Ga incorporated on the Si sublattice in trigonal Ge$_6$SiC [P3m1] (substituted fraction x = 1/4) was studied in DFT (PBE), where its substitution energy equals 0.27 eV.

Within DFT (PBEsol), a neutral Ru interstitial in cubic LaRu$_4$P$_{12}$ [Im$\bar{3}$] (simulation box of 34 atoms) is found to have an average DOS within approximately ±0.4 eV of the Fermi level of 0.181 states/eV per atom.

Within r²SCAN+rVV10, hexagonal CaCuP [P6$_3$/mmc] (remark: doubtful: the average over energy may be far from the value at the Fermi level itself, and can even change the other way) is found to have an average DOS within approximately ±0.4 eV of the Fermi level of 0.172 states/eV per atom.

Within DFT-LDA, a sheet of W2S3Se [Pm] (2 layers) (remark: doubtful) is found to have an IP of 5.07 eV.

Within hybrid DFT (HSE06), thortveitite-type In$_2$Si$_2$O$_7$ is found to have a calculated electronic band gap of 4.97 eV.

Within DFT (PBEsol), triclinic GeSiSO$_3$ [P1] is found to have an effective mass of electrons of 0.51 m0.

Within DFT (r2SCAN), orthorhombic RuCo$_2$NiSi$_8$ [Cmmm] is found to have an average DOS within approximately ±0.4 eV of the Fermi level of 0.306 states/eV per atom.

Within PBE0, Pb3SnS4 [P4/mmm] is found to have a calculated largest eigenvalue gap in the neighborhood of the Fermi level of 1.025 eV and a calculated ε(lowest unoccupied) − ε(highest occupied) of 1.025 eV.

Within PET-OMat-S (machine-learned potential), a neutral Li interstitial in Li5ScN2Te [P4/mmm] (36-atom cell, from the pure elements) is found to have a ΔE$_f$ of 0.03 eV.

Ga incorporated on the Si sublattice (site 4 of 5) in trigonal Sn$_3$Si$_5$ [P3m1] (substituted fraction x = 1/20) was studied in PET-OMAD-S (machine-learned potential), where its substitution energy equals 0.10 eV.

A neutral Be vacancy (site 1 of 3) in Be3Cu [C2/m] (24-atom cell, Cu-rich) was studied in DFT-LDA, where its ΔE$_f$ equals 0.96 eV.

A neutral missing Cd atom in tetragonal BaCdPF [P4/nmm] (simulation box of 32 atoms) was studied in PBE+D3(BJ) (remark: doubtful: the moment doesn't fit the electron count, so bands are partly filled on this k-mesh), where its calculated largest eigenvalue gap in the neighborhood of the Fermi level equals 1.348 eV and its calculated ε(lowest unoccupied) − ε(highest occupied) equals 0.000 eV.

The (001) surface of CsI3 [Pnma] (10.5 Å film) was studied in hybrid DFT (HSE06), where its calculated minimum direct band gap equals 2.840 eV. In the lab, bulk CsI3 (Pnma) shows a band gap of 1.79 eV (single crystal).

monoclinic Hf$_2$TiS$_6$ [C2/m] was studied in rev-vdW-DF2, where its hole effective mass (harmonic mean over directions) equals 0.570 m0.

A neutral missing Au atom in cubic Ni$_2$AuSn [Fm$\bar{3}$m] (simulation box of 32 atoms) was studied in DFT (PBEsol), where its average DOS within approximately ±0.4 eV of the Fermi level equals 0.562 states/eV per atom.

The (110) surface of L10 NiFe [P4/mmm] (10.5 Å film) was studied in DFT (r2SCAN), where its average DOS within approximately ±0.2 eV of the Fermi level equals 0.744 states/eV per atom and its largest atomic spin magnetic moment equals 3.133 Bohr magnetons.